DFT-r2SCAN predicts that Cu2ZnSnS2Te2 (Fmm2) (at 2 GPa) (remark: without LO-TO splitting) has a highest optical phonon frequency at Γ of 302 cm⁻¹. LC-ωPBE gives γ′-GaSe (R-3m) a theoretical bandgap of 6.14 eV. As measured, GaSe (phase not stated) has a band gap of 2.02 eV. DFT-PBEsol predicts that LaScIn2N4 (C2/m) has a polycrystalline transverse sound velocity of 2.902 km s⁻¹ and a θD from the mean sound velocity of 404.3 K. HSE06+BSE gives BaMoO4 (I41/amd) an exciton binding energy (lowest direct state) of 2.078 eV, a photon energy of the first optically allowed exciton resonance of 3.684 eV and a n at 589 nm including e–h interaction of 1.852. DFT (LDA) predicts that HgTlCl (P4/nmm) has a cell volume per atom of 26.6 Å³/atom. DFT (LDA) predicts that Ag5Pd (R32) (on the lattice of Ag5In) has a theoretical bandgap of 0.00 eV. DFT-PBEsol gives LaC (I-43m) an electronic DOS in a window of about ±0.2 eV centered on the Fermi energy of 1.055 states/eV per atom. WC predicts that Al4ZrSiO10 (Amm2) (remark: doubtful: it includes the strain energy of another functional's geometry) has a ΔE_mix vs. Cmcm Al2SiO5 and Cmcm Al2ZrO5 of 19.75 meV/atom. DFT-r2SCAN predicts that ZnIn2GeO6 (R3) has a heat of formation of -1.77 eV/atom. HSE03+SOC predicts that TiCuZnAl (F-43m) has a lowest optical phonon frequency at Γ (imaginary shown as negative) of 141.1 cm⁻¹. PET-OMAD-S (machine-learned potential) predicts that SrLaAgSe3 (Cmcm) (remark: without LO-TO splitting) has a highest optical phonon frequency at Γ of 165 cm⁻¹. r²SCAN-L predicts that MoPd6Zn (P4/mmm) has a theoretical bandgap of 0.00 eV. DFT-HSE06 gives La2Zr2O5S2 (I4/mmm) (at 6 GPa) (remark: without LO-TO splitting) a highest optical phonon frequency at Γ of 886 cm⁻¹. DFT-PBEsol gives B2NP (P-4m2) (at 4 GPa) (remark: without LO-TO splitting) a highest optical phonon frequency at Γ of 926 cm⁻¹. DFT (LDA) predicts that Rh7Ga (Fm-3m) (remark: doubtful: it includes the strain energy of another functional's geometry) has a heat of formation of -0.15 eV/atom. DFT-r2SCAN predicts that Zr2Ta3Nb3O12 (P1) has a D_calc of 7.080 g/cm³, an avg. NN distance rNN of 2.047 Å, a lattice constant a of 6.753 Å, a unit cell dimension b of 6.774 Å, a lattice parameter c of 6.775 Å and an avg. distance from Nb to its 5 NNs of 2.152 Å. PBE0 predicts that zinc-blende GaN (F-43m) has a theoretical bandgap of 3.67 eV. In experiments on it, the band gap is 3.3 eV (cubic). PET-OMAD-S+D3(BJ) (machine-learned potential) predicts that Mo3S3Se2Te (P3m1) has a bulk modulus K of 76 GPa. r²SCANh predicts that InP (Cmc21) has a theoretical bandgap of 1.53 eV. In experiments on InP (zincblende, F-43m), the band gap is 1.42 eV. AM05 gives CaNi3B (P4mm) a cell volume per atom of 12.3 Å³/atom. DFT-PBEsol gives Nb4TiMo (P-3m1) a bulk resistivity × MFP, c direction of 5.674 10⁻¹⁶ Ω m². SevenNet-0 (machine-learned potential) gives TaVW2 (P2/m) a cell volume per atom of 16.1 Å³/atom. DFT-PBEsol predicts that Pd2CuAl3 (P-3m1) has a lattice constant a of 4.260 Å, a lattice parameter c of 5.229 Å, a D_calc of 7.219 g/cm³ and an avg. NN distance rNN of 2.593 Å. DFT-r2SCAN predicts that VSe2 (R3m) (at 2 GPa) has a total magnetic moment per atom of 0.33 μB/atom.